compound  symmetry  case  method  remark  highest zone-center phonon frequency [cm⁻¹]  experiment
Sn  P63/mmc  -  DFT-PBEsol  without LO-TO splitting  188  Sn (β-Sn, I41/amd): highest zone-centre phonon = 126.6 cm⁻¹ (Γ5 mode, zero-pressure value of fit to pressure data, Raman spectroscopy)
trigonal K2Sb2Al2O7  P-3m1, no. 164  strained +2.4% in shear between [1-100] and [0001]  r2SCAN+D3(BJ)-ATM  without LO-TO splitting  1012  -
scheelite-type NaO4I  I41/a  -1.5% biaxial strain in the (001) plane  DFT-PBE  without LO-TO splitting  801  unstrained NaO4I (I41/a): highest zone-centre phonon = 847.3 cm⁻¹ (powder, 293 K, Raman)
WC-type NbN  P-6m2  at 8 GPa  DFT-PBEsol  without LO-TO splitting  576  -